First-principles data

* MgCuZn2 [Cmmm, orthorhombic]: HSE06 density of states N(E) averaged over approximately E_F ± 0.2 eV 0.279 states/eV per atom, mean magnitude of the group velocity on the Fermi surface 11.63 10⁵ m/s
* hcp elemental iron: PBEsol V/N 9.8 Å3/atom; vs measured: Fe (Im-3m): volume = 11.84 Å³/atom (diffraction)
* TiTa2C2 [Immm, orthorhombic]: r²SCAN formation energy -0.77 eV atom⁻¹
* Sr2NbO4 [I4/mmm]: SCAN+rVV10 V/N 14.5 Å3/atom
* Sc5InN6 [P-3m1, trigonal]: HSE06 electron effective mass 0.38 mₑ
* HfTiMo2 [P4/mmm, tetragonal]: PET-OMAD-S (machine-learned potential) V/N 16.5 Å3/atom
* TiAl3-type Pd3In [I4/mmm, tetragonal]: HSE06 density of states N(E) averaged over approximately E_F ± 0.2 eV 0.279 states/eV per atom, mean magnitude of the group velocity on the Fermi surface 9.252 10⁵ m/s
* PtNO2F6 [Cmmm], at 6 GPa: r²SCAN+D3(BJ) density of states N(E) averaged over approximately E_F ± 0.2 eV 0.507 states/eV per atom, degree of spin polarisation around E_F -92.78 %, largest single-site spin moment (m_max) 0.406 μ_B